We ran DFT-PBEsol on a N_O center in tausonite (O₃SrTi) (16.7% N-doped) and found that its a-axis length is 3.913 Å, its doped-site bond distance d_avg, averaged over the 2 nearest neighbours is 1.984 Å and its change in average atomic volume is 1.993 %. We ran DFT-PBEsol on L10 CoPt [P4/mmm, #123] and found that its a-axis length is 2.659 Å, its c-axis length is 3.657 Å, its calculated density is 16.32 g cm⁻³, its ⟨d_NN⟩ is 2.622 Å and its average distance between Co and its 12 nearest neighbours is 2.635 Å. As measured, CoPt (P4/mmm) has a = 2.691, c = 3.684 Å (diffraction). As measured, CoPt (phase not stated) has a density of 15.7 g/cm³ (X-ray density). When a Zn_Al center in AlGaO₃ [R-3, #148] (7.14% Zn-doped) is calculated with DFT-PBE, the a-axis length is 4.944 Å, the c-axis length is 13.42 Å, the doped-site bond distance d_avg, averaged over the 6 nearest neighbours is 2.063 Å and the change in average atomic volume is 0.771 %. When an O_N center in γ-Ge₃N₄ (substituted fraction x = 1/16) is calculated with DFT-PBEsol, the a-axis length is 8.268 Å, the doped-site bond distance d_avg, averaged over the 4 nearest neighbours is 2.066 Å and the change in average atomic volume is 1.288 %. We ran DFT-PBE on C₃GeSi₄ [I-42m, #121] and found that its a-axis length is 4.707 Å and its c-axis length is 9.278 Å. We ran r2SCAN+D3(BJ) on ZrMoS4 [Cm] and found that its a-axis length is 5.824 Å, its cell parameter along the b axis is 3.361 Å, its c-axis length is 12.33 Å, its calculated density is 4.394 g cm⁻³, its ⟨d_NN⟩ is 2.488 Å and its average distance between Zr and its 6 nearest neighbours is 2.527 Å. When C substituting for N (site 1 of 2) in HfZr2N3 [Immm] (16.7% C) is calculated with DFT (r2SCAN), the a-axis length is 3.238 Å, the cell parameter along the b axis is 4.582 Å, the c-axis length is 9.745 Å, the doped-site bond distance d_avg, averaged over the 6 nearest neighbours is 2.264 Å and the change in average atomic volume is 1.445 %. We ran DFT (r2SCAN) on a Ba_Ag center in face-centered cubic Ag (3.7% Ba-doped) and found that its a-axis length is 4.176 Å, its doped-site bond distance d_avg, averaged over the 12 nearest neighbours is 3.060 Å and its change in average atomic volume is 5.237 %. When a Sb_S center (next to 3 Mo) in MoS₂Te₂Ti [P3m1, #156] (substituted fraction x = 1/8) is calculated with r2SCAN+D3(BJ), the a-axis length is 3.472 Å, the c-axis length is 12.98 Å, the doped-site bond distance d_avg, averaged over the 3 nearest neighbours is 2.731 Å and the change in average atomic volume is 1.872 %. We ran DFT (r2SCAN) on an Ag_Cd center (next to 3 S and 3 Se) in Cd₄Mg₂S₃Se₃ [P-3m1, #164] (25% Ag-doped) and found that its a-axis length is 3.854 Å, its c-axis length is 19.09 Å, its doped-site bond distance d_avg, averaged over the 6 nearest neighbours is 2.739 Å and its change in average atomic volume is -1.483 %. When MnSe [Fm-3m, #225] is calculated with DFT (LDA), the a-axis length is 5.104 Å, the calculated density is 6.689 g cm⁻³, the ⟨d_NN⟩ is 2.552 Å and the smallest interatomic separation is 2.552 Å. Experimentally, MnSe (cubic, Fm-3m) has a density of 5.45 g/cm³ (298 K). When a Si_Al center (site 1 of 2) in Al₂GaN₄Sc [P3m1, #156] (substituted fraction x = 1/8) is calculated with DFT-PBEsol, the a-axis length is 3.195 Å, the c-axis length is 10.46 Å, the doped-site bond distance d_avg, averaged over the 4 nearest neighbours is 1.799 Å and the change in average atomic volume is -0.387 %. We ran DFT-PBEsol on omega-phase Hf (remark: doubtful) and found that its a-axis length is 4.909 Å and its ⟨d_NN⟩ is 2.910 Å. We ran DFT (LDA) on rock-salt CHf [Fm-3m, #225] and found that its a-axis length is 4.577 Å. When it is measured, a = 4.64 Å. When CN₃Nb₃Ta [P4mm, #99] is calculated with DFT (LDA), the a-axis length is 3.077 Å and the c-axis length is 8.859 Å. We ran DFT-PBE on Si substituting for Ga in InGaAl2O6 [R3] (1 in 4) and found that its a-axis length is 5.061 Å, its c-axis length is 13.60 Å, its doped-site bond distance d_avg, averaged over the 6 nearest neighbours is 1.834 Å and its change in average atomic volume is -0.192 %.